DFT results

α-Na3AlF6 by r2SCANh => total (electronic + ionic) dielectric constant 6.0; vs experiment: static permittivity 6 (bulk value)
defect chalcopyrite HgGa2S4 by OFR2 => atomic volume 22.4 Å³ per atom; vs experiment: volume 22.21 Å³/atom (diffraction)
O'3-NaNiO2 by HSEsol => bulk modulus 140 GPa; vs experiment: bulk modulus 119.6 GPa (monoclinic Jahn-Teller distorted layered, 290 K, high-pressure neutron powder diffraction)
Sr2YbNbO6 (space group P2_1/c, no. 14) by PBE0 => theoretical smallest direct band-gap energy Eg,dir 5.70 eV
cubic Laves phase GdIr2 by HSEsol => a-axis length 7.493 Å; vs experiment: a = 7.55 Å (C15 Cu2Mg type)
tetragonal TlSe by DFT-PBEsol => a-axis length 7.955 Å; vs experiment: a = 8.02, c = 7 Å (tetragonal, single crystal, X-ray diffraction)
TlBiS2 (space group R-3m, no. 166) by r2SCAN+rVV10, corrected for spin-orbit coupling => theoretical smallest direct band-gap energy Eg,dir 0.08 eV; vs experiment: band gap 0.4 eV
Ba2YInSe5 (space group Cmc21) by rev-vdW-DF2 => heat of formation -1.70 eV/atom
Sb2O3 (space group Fd-3m, no. 227) by DFT-HSE06 => theoretical energy gap 4.54 eV; vs experiment: band gap 4.2 eV (senarmontite)
K2Zn(CN)4 (space group Fd-3m, no. 227) by r2SCAN+D3 => atomic volume 21.8 Å³ per atom; vs experiment: volume 22.41 Å³/atom (diffraction)
B1 BaTe by DFT-HSE06 => heat of formation -2.05 eV/atom; vs experiment: formation enthalpy -269.6 kJ/mol
tetragonal CdP2 by RPBE => a-axis length 5.429 Å, lattice constant c 20.174 Å; vs experiment: a = 5.277, c = 19.753 Å